DFT results

| Crystal | Space group | System | Theory | Remark | Result | measured |
|---|---|---|---|---|---|---|
| Zr₆CN | P312, no. 149 | - | DFT-r2SCAN | - | enthalpy of formation -0.78 eV atom⁻¹ | - |
| ordered ScHf₀.₅Ti₀.₅RuCo | P4mm, no. 99 | m/n superlattice, m = 1, n = 1 | TM | doubtful: it includes the strain energy of another functional's geometry | enthalpy of formation -0.53 eV atom⁻¹ | - |
| YZn2AlGa | P4/nmm | 1 + 1 superlattice | PET-MAD-S 1.6 (machine-learned potential) | - | volume 18.0 Å3/atom | - |
| NbNi | P4/mmm | - | DFT (LDA) | - | electronic DOS in a window of about ±0.4 eV centered on the Fermi energy 0.906 states/eV per atom | - |
| LaYAl2O6 | P4/mmm | 2 + 2 superlattice | DFT (LDA) | - | CBM effective mass 0.49 m0 | - |
| AgPO₂ | Pm, no. 6 | - | HLE17 | - | calculated E_g 2.22 eV | - |
| NpO2F2 | - | sheet, two layers, parallel, O over O | rev-vdW-DF2 | - | largest on-site spin moment 1.089 μ_B; bilayer E_bind per unit area 0.043 J m-2 | - |
| ordered Zn₀.₅Cd₀.₅S₀.₅Se₀.₂₅Te₀.₂₅ | C2, no. 5 | m/n superlattice, m = 1, n = 1 | SevenNet-0 (machine-learned potential) | - | enthalpy of formation -0.62 eV atom⁻¹ | - |
| intermetallic Pt₂NiGa | I4/mmm, no. 139 | - | PBEsol+SOC | - | net magnetization 0.07 μB/atom | - |
| nickel gallium telluride Ni₃GaTe₂ | - | 2D sheet | HISS | - | electronic DOS in a window of about ±0.2 eV centered on the Fermi energy 0.368 states/eV per atom | - |
| TaNb5 | P-3m1 | - | DFT-r2SCAN | - | electronic DOS in a window of about ±0.4 eV centered on the Fermi energy 1.347 states/eV per atom | - |
| ordered NaCuBr₀.₅Cl₀.₅I | P3m1, no. 156 | m/n superlattice, m = 2, n = 2 | r2SCAN+D4 | doubtful: it includes the strain energy of another functional's geometry | enthalpy of formation -1.09 eV atom⁻¹ | - |
| Y₃PSb₂ | I4/mmm, no. 139 | - | TPSS | - | calculated E_g 0.00 eV | - |
| calcium indium sulfide Ca₂In₂S₅ | - | 2D sheet, double layer, interlayer rotation 180°, S–S eclipsed across the interface | r2SCAN+rVV10 | - | bilayer E_bind per unit area 0.128 J m-2 | - |
| 2H-CuGaO₂ | - | - | WC | - | calculated E_g 0.97 eV | CuGaO2 (Pna21): band gap = 1.47 eV (powder, diffuse reflectance absorption edge) |
| intermetallic Mg₄Ta₂Pd₃Pt₃ | Pmma, no. 51 | m/n superlattice, m = 2, n = 2 | DFT-PBEsol | - | calculated E_g 0.00 eV | - |
| intermetallic TiAlRu | Pmma, no. 51 | m/n superlattice, m = 2, n = 2 | MACE-MPA-0 (machine-learned potential) | - | volume 15.1 Å3/atom | - |
| cadmium bromide CdBr₂ | - | 2D sheet, bilayer, one layer rotated by 180°, Br directly above Cd | HSE06@PBE | - | calculated lowest direct bandgap 4.176 eV | - |
| Y₂Pt₂NiPdIn₂ | P3m1, no. 156 | m/n superlattice, m = 2, n = 2 | MACE-MPA-0 (machine-learned potential) | - | enthalpy of formation -0.80 eV atom⁻¹ | - |
| Na₂RhSbSe₄ | P2₁/m, no. 11 | m/n superlattice, m = 2, n = 2 | DFT-r2SCAN | - | enthalpy of formation -0.75 eV atom⁻¹ | - |
| ordered MgPtAl₀.₅Ga₀.₅ | P3̄m1, no. 164 | m/n superlattice, m = 2, n = 2 | DFT-PBEsol | - | electronic DOS in a window of about ±0.4 eV centered on the Fermi energy 0.314 states/eV per atom | - |
| barium titanium sulfide BaTiS₃ | Pm3̄m, no. 221 | - | DFT-HSE06 | - | enthalpy of formation -1.80 eV atom⁻¹ | - |
| ceria (CeO₂) | Fm3̄m, no. 225 | - | rev-vdW-DF2 | - | Voigt–Reuss–Hill shear modulus 65.45 GPa; VRH Young's modulus 174.2 GPa; second-order elastic constant C11 322.6 GPa; second-order elastic constant C12 96.30 GPa; second-order elastic constant C44 44.60 GPa; Poisson's ratio from the Hill-averaged bulk and shear moduli 0.331 | shear modulus = 82.7 GPa (cubic fluorite, ceramic, ultrasonic shear sound speed and XRD density), Young's modulus = 215 GPa (polycrystal, nanoindentation), C11 = 403 GPa (fluorite, single crystal, 298 K), C12 = 105 GPa (Brillouin scattering), C44 = 60 GPa (Brillouin scattering), Poisson's ratio = 0.311 (cubic) |
| intermetallic Ti₄WRu₃ | P4/mmm, no. 123 | - | r2SCAN+SOC | - | electronic DOS in a window of about ±0.4 eV centered on the Fermi energy 0.504 states/eV per atom | - |
| strontium gold aluminum arsenide Sr₂Au₃Al₄As | P4̄m2, no. 115 | - | TM | - | electronic DOS in a window of about ±0.4 eV centered on the Fermi energy 0.440 states/eV per atom | - |
| PbMgSeTe | P6₃mc, no. 186 | - | DFT (LDA) | doubtful: it includes the strain energy of another functional's geometry | enthalpy of formation -0.63 eV atom⁻¹ | - |
| gallium telluride Ga₂Te₃ | I4₁md, no. 109 | - | DFT-r2SCAN | - | volume 35.7 Å3/atom | - |
| Ga₃AsSb₂ | F222, no. 22 | - | DFT-r2SCAN | - | cell parameter a 3.114 Å; cell length b 7.499 Å; unit-cell parameter c 22.54 Å; volumetric mass density 6.656 g/cc; ⟨d_NN⟩ 2.728 Å; mean nearest-neighbour (NN) distance of gallium for a coordination number of 6 2.883 Å | - |
| Zr₆Si₂BC | Amm2, no. 38 | m/n superlattice, m = 2, n = 2 | PET-OMat-S (machine-learned potential) | - | enthalpy of formation -0.74 eV atom⁻¹ | - |
| Ag₂AsPSe₂ | P2₁/m, no. 11 | m/n superlattice, m = 1, n = 1 | PET-MAD-S 1.6 (machine-learned potential) | - | bulk modulus K 46 GPa | - |
| AgInSTe | R3m, no. 160 | - | MACE-MPA-0 (machine-learned potential) | - | second-order elastic constant C44 9.62 GPa; highest Γ-point phonon frequency of the simulation cell 187.7 cm-1; Poisson's ratio from the Hill-averaged bulk and shear moduli 0.415; v_L (polycrystal) 3.183 km s⁻¹; polycrystalline transverse sound velocity 1.212 km s⁻¹; θ_D from elastic constants 131.2 K | - |
| intermetallic AgAuIn₂ | Pmc2₁, no. 26 | m/n superlattice, m = 1, n = 1 | DFT-PBEsol | - | volume 20.8 Å3/atom | - |